compound, symmetry, case, method, result, measured
scandium tantalate (ScTaO4), #65, -, PBE, minimum optical phonon frequency ω_min at the Γ point (imaginary modes negative) -42.93 cm-1; average high-frequency dielectric constant 5.281; long-wavelength index of refraction (isotropic average) 2.298, -
AlGaN2, #123, "+1% uniaxial strain along [110], other dimensions held", PBE+D3(BJ), minimum optical phonon frequency ω_min at the Γ point (imaginary modes negative) 213.4 cm-1; average high-frequency dielectric constant 6.571, "Al0.5Ga0.5N (alloy, P63mc): electronic permittivity 4.4 (film, in the basal plane, infrared ellipsometry)"
Pb2SnHfO6, #123, -, MACE-MPA-0 (machine-learned potential), minimum optical phonon frequency ω_min at the Γ point (imaginary modes negative) -110.9 cm-1, -
tantalum arsenide (TaAs), #187, -3% biaxial strain in the (0001) plane, optB88-vdW, minimum optical phonon frequency ω_min at the Γ point (imaginary modes negative) 234.1 cm-1, -
Al2AsBi, #156, on the lattice of Al2AsSb, PBE, minimum optical phonon frequency ω_min at the Γ point (imaginary modes negative) 37.79 cm-1, -
AlGaNP, #6, +0.75% shear strain between [001] and [100], PBE, minimum optical phonon frequency ω_min at the Γ point (imaginary modes negative) 59.53 cm-1, -
TlAlPAs, #156, -, PBE, minimum optical phonon frequency ω_min at the Γ point (imaginary modes negative) 51.73 cm-1, -
hcp Mg, P63/mmc, +3% biaxial strain in the (10-10) plane, PBE, minimum optical phonon frequency ω_min at the Γ point (imaginary modes negative) 116.5 cm-1, -
Sn2GeSi, #25, -, PET-MAD-S 1.6 (machine-learned potential), minimum optical phonon frequency ω_min at the Γ point (imaginary modes negative) 65.83 cm-1, -
Li2SrTa2O7, #139, -1.2% biaxial strain in the (001) plane, SevenNet-l3i5 (machine-learned potential), minimum optical phonon frequency ω_min at the Γ point (imaginary modes negative) 75.20 cm-1, -
Nb2CGe, #194, on the lattice of Nb2CSn, r²SCAN, minimum optical phonon frequency ω_min at the Γ point (imaginary modes negative) 61.91 cm-1, -
GeSi2, #156, -2% uniaxial strain along [0001], Tersoff (force field), minimum optical phonon frequency ω_min at the Γ point (imaginary modes negative) 103.2 cm-1, -